{"formula": "K2HgCl4", "sg": "C2/m", "xc": "HSE06", "calculated minimum direct band gap [eV]": 4.195}
{"formula": "AcHO2", "sg": "P21", "xc": "HSE06", "calculated minimum direct band gap [eV]": 5.220}
{"formula": "Sc2CS", "sg": "P63/mmc", "case": "(11-20) surface, 6.8 Å film", "xc": "HSE06", "calculated minimum direct band gap [eV]": 1.799}
{"formula": "AgCd2GaSe4 (0 1 0)", "sg": "Cm, no. 8", "case": "film thickness 10.4 Å", "observed": "bulk AgCd2GaSe4 (Pmn21): band gap 1.7 eV (293 K, optical absorption edge)", "xc": "PBEsol+D3(BJ)", "calculated minimum direct band gap [eV]": 1.033}
{"formula": "alpha-TeO2", "observed": "smallest direct gap 3.79 eV (alpha-TeO2 (paratellurite), powder, diffuse reflectance spectroscopy)", "xc": "HISS", "calculated minimum direct band gap [eV]": 4.723}
{"formula": "Cs2NaVO4 (0 1 0)", "sg": "P2_1/m, no. 11", "case": "film thickness 12.3 Å", "xc": "HSE03+SOC", "calculated minimum direct band gap [eV]": 4.801}
{"formula": "AgIn2AsSe2 (1 0 0)", "sg": "I-4m2, no. 119", "case": "film thickness 10.7 Å", "xc": "HSE06", "calculated minimum direct band gap [eV]": 0.193}
{"formula": "BeCdZnTe3 (11-20)", "sg": "P3m1, no. 156", "case": "film thickness 4.3 Å", "xc": "r²SCAN", "calculated minimum direct band gap [eV]": 2.850}